First-principles data

calcite-type FeBO3 in R-3c, no spin by LDA → volume per atom 7.5 Å³/atom; vs measured: FeBO3 (R-3c): volume 8.95 Å³/atom (diffraction)
cubic Ni2P in Fm-3m, cubic by PBEsol → volume per atom 11.6 Å³/atom; vs measured: Ni2P (P-62m): volume 11.17 Å³/atom (diffraction)
A15 Nb3Sb, +1.6% uniaxial strain along [001] by PET-OMat-S (machine-learned potential) → volume per atom 18.9 Å³/atom; vs measured: unstrained Nb3Sb (Pm-3n): volume 18.19 Å³/atom (diffraction)
trigonal ordered ZrS1.5Se0.5 in P3m1, trigonal by rev-vdW-DF2 → volume per atom 23.4 Å³/atom
HfTa2ZrSi4 in Pmm2, +3% biaxial strain in the (001) plane by SevenNet-l3i5 (machine-learned potential) (remark: doubtful: it relaxed to a cell whose proportions differ from the given one's by over 8%) → volume per atom 18.1 Å³/atom
monoclinic ordered Zr0.5Ti0.5O2 in Cm, monoclinic, -1.6% uniaxial strain along [010] by rigid-ion Morse (force field) → volume per atom 13.6 Å³/atom
tetragonal ordered In0.75Ga0.25Te in I422, tetragonal, +0.75% biaxial strain in the (001) plane by LDA → volume per atom 28.7 Å³/atom
cubic SbF3 in Fm-3m, cubic by LDA → volume per atom 10.5 Å³/atom; vs measured: SbF3 (Ama2): volume 16.76 Å³/atom (diffraction)
orthorhombic TiSiO4 in Cmmm, orthorhombic, +0.8% biaxial strain in the (010) plane by PBE → volume per atom 9.5 Å³/atom
SrEuAl8 in Cmmm, -3% biaxial strain in the (001) plane by PET-OMat-S (machine-learned potential) → volume per atom 21.0 Å³/atom
Bi2Rh2O7 in Fd-3m by r²SCAN → volume per atom 12.4 Å³/atom
tetragonal Ca2BiTaO6 in P4/mmm, tetragonal, at 12 GPa by PBEsol → volume per atom 13.6 Å³/atom